Calculated properties

As measured, SiC (P63mc) has a band gap of 3.02 eV (6-layer polytype, an indirect gap, less the exciton's binding energy, at 4.2 K, by photoluminescence). When moissanite-6H (SiC) is calculated with LDA, the computed energy gap is 1.97 eV.
We ran LDA on HgMg$_2$S$_2$Se (space group #156) and found that its ΔH$_f$ is -1.04 eV per atom.
We ran PET-OMAD-S (machine-learned potential) on OsSbS (space group #14) and found that its mean atomic volume is 18.3 Å^3/atom.
When CuSbPCl (space group #156) (biaxially strained by -0.75% in the (0001) plane) is calculated with PBE+D3(BJ), the elastic strain energy is 0.900 meV/atom.